Simulation summary

Formula	Space group	Case	lab value	Theory	Remark	Mean electron mass [m_e]
Ge$_3$Si$_3$N$_8$	C2	-	-	GLLB-SC	-	0.35
Sn$_3$Sr$_2$BaO$_9$	P4/mmm	-	-	DFT-r2SCAN	-	0.22
BiCdSrF	P4/nmm	-	-	GLLB-SC	-	0.19
Cd$_6$S$_3$Se$_2$Te	Cm	-	-	DFT-PBEsol	doubtful: the differences between the cells may be largely numerical noise or rounding	0.08
cotunnite-type SrH$_2$	-	biaxially strained by -1.2% in the (001) plane	-	TPSS	-	0.60
Ge3SiO8	C2/m	+1% uniaxial strain along [001]	-	DFT-PBE	-	0.26
alpha-Ga$_2$O$_3$	R$\bar{3}$c	-1% uniaxial deformation along [0001]	Ga2O3 (alpha (corundum, rhombohedral), R-3c): electron mass = 0.316 m_e (film, along c, infrared ellipsometry)	GLLB-SC	-	0.27
GeSi6C7	R3m	-	-	DFT-PBE	-	0.42
Zn$_2$Na$_2$CSe	P4mm	uniaxial [001] strain of +2.4%, laterally clamped	-	RPBE+D3	-	0.12
Sn$_3$Zr$_3$N$_8$	R3	-	-	DFT-PBE	-	0.29
InF	-	nanosheet	-	DFT-PBEsol	-	0.44
Ca$_2$Sr$_2$As$_2$O	Cmm2	biaxially strained by -1% in the (100) plane	-	DFT-r2SCAN	-	0.30
Mo$_2$SSe$_2$Te	Cm	+2.4% uniaxial deformation along [001]	-	PBE+D3(BJ)	-	0.64
InBN$_2$	R3m	-	-	DFT-PBEsol	-	0.17
YLaBr$_3$Cl$_3$	P$\bar{6}$	biaxially strained by +0.75% in the (0001) plane	-	DFT-r2SCAN	-	2.47
GeTaNbO$_6$	P4$_2$nm	-	-	DFT-PBE	doubtful	0.92